At the DFT-PBEsol level, TaNb2VN4 [P3m1, #156] shows a DOS within ~0.2 eV of EF of 0.137 states/eV per atom, a polycrystalline shear modulus in the Voigt-Reuss-Hill approximation of 235.7 GPa, an isotropic Young's modulus in the Voigt–Reuss–Hill (VRH) scheme of 575.2 GPa, an elastic constant C11 of 616.7 GPa, an elastic constant C12 of 213.3 GPa and an elastic constant C13 of 150.6 GPa.
At the DFT-HSE06 level, MoNiB2 (010) [P21/m, #11] (7.6-Å-thick slab) shows a WF of 4.94 eV.
According to PET-OMat-S (machine-learned potential), ordered PbSnSTe0.75Se0.25 [Cm, #8] (remark: doubtful: the cell and its end members may not have kept one structure) has a formation energy referenced to the R-3m phases of PbSnSSe and PbSnSTe of 1.740 meV per atom.
According to MS0, SnGe5 [P21/m, #11] (remark: doubtful: it includes the strain energy of another functional's geometry) has a formation energy from the elements of 0.04 eV/atom.
At the r²SCAN+D3(BJ)-ATM level, LaAuZn2 (001) [Cmcm, #63] (10.1-Å-thick slab) shows a DOS within ~0.2 eV of EF of 0.711 states/eV per atom.
At the r²SCAN+SOC level, Hf3NbAl8 [Cm, #8] shows a DOS within ~0.4 eV of EF of 0.386 states/eV per atom.
At the DFT (LDA) level, Ti3Nb2Al2 (10-11) [R-3m, #166] (7.6-Å-thick slab) shows a WF of 3.80 eV.
At the DFT-r2SCAN level, Co5Pd (110) [P4/mmm, #123] (3.6-Å-thick slab) (remark: doubtful: it includes the strain energy of another functional's geometry) shows a surface energy of 2.16 J/m^2.
According to r²SCAN+rVV10, tolovkite (IrSbS) [P213, #198] has a formation energy from the elements of -0.64 eV/atom.
According to GLLB-SC, TiSi2C3 [Imm2, #44] has an electron effective mass m* of 0.39 m₀.
At the HISS level, a Ca-for-Cu substitution in SrCu2O3 [Cmmm, #65] (1 out of 12) shows a DOS within ~0.4 eV of EF of 0.220 states/eV per atom.
According to DFT-PBEsol, Pt8Ni [I4/mmm, #139] has a DOS within ~0.2 eV of EF of 1.599 states/eV per atom, a near-EF spin polarization of -27.89 %, a polycrystalline shear modulus in the Voigt-Reuss-Hill approximation of 83.03 GPa, an isotropic Young's modulus in the Voigt–Reuss–Hill (VRH) scheme of 226.7 GPa, an elastic constant C11 of 401.0 GPa and an elastic constant C12 of 198.6 GPa.
At the DFT-r2SCAN level, InAlNSb (11-20) [P3m1, #156] (5.8-Å-thick slab) shows an ionization potential (IP) of 4.88 eV.
At the optB86b-vdW level, a W-for-Li substitution in layered LiNbO2 (1 out of 8) shows a calculated largest spacing between adjacent energy levels near the Fermi level of 0.683 eV and a calculated gap between the highest occupied and lowest unoccupied levels of 0.026 eV.
At the DFT-PBEsol level, a neutral O vacancy (site 1 of 6) in CuZn2WO6 [P1] (30-atom cell, from the pure elements) shows a formation energy E_f of 3.13 eV.
At the PET-OMat-S (machine-learned potential) level, MoBiF6 [R-3, #148] (remark: doubtful: it relaxed to a cell whose proportions differ from the given one's by over 8%) shows a mean atomic volume of 19.4 Å3/atom.
According to SevenNet-0 (machine-learned potential), a neutral Cl vacancy in RbMgIrCl6 [P312, #149] (27-atom supercell, referenced to the pure elements) has a formation energy E_f of 1.76 eV.
According to DFT-PBEsol, a Cd-for-Al substitution (11-fold site) in Cu2Al3 [P-3m1, #164] (1 out of 18) has a DOS within ~0.4 eV of EF of 0.268 states/eV per atom.
According to PET-OMat-S (machine-learned potential), a neutral Ga vacancy (site 2 of 4) in Sr3Ga8 [P-1, #2] (44-atom supercell, Ga-rich conditions) has a formation energy E_f of 1.55 eV.
At the AM05 level, LaZrPd2 (110) [P4/mmm, #123] (9.5-Å-thick slab) (remark: doubtful) shows a DOS within ~0.2 eV of EF of 0.978 states/eV per atom.
According to OFR2, a Pb-for-Al substitution in BeAl2SiN4 [I-42m, #121] (1 out of 16) (remark: doubtful: it includes the strain energy of another functional's geometry) has a substitutional energy of 7.25 eV.
At the DFT-r2SCAN level, Li2BaAs2 (100) [I4/mmm, #139] (11.2-Å-thick slab) shows an ionization potential (IP) of 2.69 eV.
According to HISS, CsGdTe4 (100) [P4/nbm, #125] (13.5-Å-thick slab) has an ionization potential (IP) of 4.93 eV.
At the r²SCAN0+SOC level, neutral interstitial Se in WSSe [Pmma, #51] (24-site supercell) (remark: doubtful: the cells may differ in a second way, such as a distortion that only some of them made, so their differences needn't come from the stated change) shows a calculated largest spacing between adjacent energy levels near the Fermi level of 1.722 eV and a calculated gap between the highest occupied and lowest unoccupied levels of 1.722 eV. When WSSe (P3m1) is measured, the optical gap is 1.89 eV (film, 1 layer, 4 K, reflectance contrast and photoluminescence).